First-principles data

At the HSE06 level, a neutral vacant molybdenum site in a sheet of MoS₂ (molybdenum(IV) sulfide) (supercell of 36 atoms) shows a calculated maximum gap around the Fermi energy of 0.705 eV and a calculated E_gap (HOMO-LUMO) of 0.663 eV. According to r2SCAN, carbon substituting for nitrogen (site 1 of 8) in Ge₃Si₃N₈ [No. 9] (1/16 substitution) has a calculated maximum gap around the Fermi energy of 2.039 eV and a calculated E_gap (HOMO-LUMO) of 1.467 eV. According to PBE, a neutral tungsten antisite on the magnesium site in tetragonal strontium magnesium tungstate (supercell of 40 atoms) has a calculated maximum gap around the Fermi energy of 2.142 eV and a calculated E_gap (HOMO-LUMO) of 0.000 eV. Measurements on undoped Sr2MgWO6 (I4/m) find an optical gap of 3.6 eV (onset of absorption, approximate). According to RPBE, HfSiC₂ [No. 156] has a calculated maximum gap around the Fermi energy of 0.793 eV and a calculated E_gap (HOMO-LUMO) of 0.793 eV. According to PBE+D3(BJ), BAlNP [R3m] has a calculated maximum gap around the Fermi energy of 0.785 eV and a calculated E_gap (HOMO-LUMO) of 0.785 eV. At the PBE level, SnGeSi₁₀ [No. 1] shows a calculated maximum gap around the Fermi energy of 0.374 eV and a calculated E_gap (HOMO-LUMO) of 0.374 eV. At the PBE0@PBE level, a neutral sulfur antisite on the tellurium site in Zn₂STe [No. 160] (supercell of 28 atoms) shows a calculated maximum gap around the Fermi energy of 2.092 eV and a calculated E_gap (HOMO-LUMO) of 2.092 eV. Measurements on undoped ZnS0.5Te0.5 (alloy) find a band gap of 2.36 eV. At the PBE0@PBE level, a neutral vacant hafnium site (site 1 of 4) in HfSSe [No. 156] (supercell of 36 atoms) shows a calculated maximum gap around the Fermi energy of 1.607 eV and a calculated E_gap (HOMO-LUMO) of 1.607 eV. At the HSE06@PBE level, BaZrO₃ (BZO) [No. 166] (at a (111) biaxial strain of -2%) shows a calculated maximum gap around the Fermi energy of 4.883 eV and a calculated E_gap (HOMO-LUMO) of 4.883 eV. In the lab, unstrained BaZrO3 (Pm-3m) shows a band gap of 5.1 eV (powder, UV-vis diffuse reflectance). At the PBE level, a neutral fluorine interstitial in In₂GaAl₃N₆ [No. 8] (supercell of 36 atoms) shows a calculated maximum gap around the Fermi energy of 1.653 eV and a calculated E_gap (HOMO-LUMO) of 0.000 eV. According to LDA, WMoS2Se2 [P-6m2] has a calculated maximum gap around the Fermi energy of 0.794 eV and a calculated E_gap (HOMO-LUMO) of 0.794 eV. As measured, WMoS2Se2 (alloy, P63/mmc) has an optical gap of 1.74 eV (nanostructure, UV-Vis absorbance). According to PBE0, zinc-blende indium(III) arsenide has a calculated maximum gap around the Fermi energy of 0.800 eV and a calculated E_gap (HOMO-LUMO) of 0.800 eV. Experiment gives it a band gap of 0.35 eV (300 K). At the PBE level, zirconium substituting for scandium in ScInN₂ [No. 166] (biaxially strained by +1.2% in the (0001) plane ({111} in cubic notation), 25% replaced by zirconium) shows a calculated maximum gap around the Fermi energy of 1.788 eV and a calculated E_gap (HOMO-LUMO) of 0.000 eV. At the HSE06 level, ScGaGeSiO₇ [No. 1] shows a calculated maximum gap around the Fermi energy of 5.826 eV and a calculated E_gap (HOMO-LUMO) of 5.826 eV. According to HSE03, lead substituting for bismuth (site 2 of 2) in a sheet of Bi₂InSbTe₆ (1/4 substitution) has a calculated maximum gap around the Fermi energy of 0.577 eV and a calculated E_gap (HOMO-LUMO) of 0.000 eV. According to r²SCAN+D3(BJ), 4H-carborundum has a calculated maximum gap around the Fermi energy of 2.602 eV and a calculated E_gap (HOMO-LUMO) of 2.602 eV. As measured, it has a band gap of 3.28 eV (4H).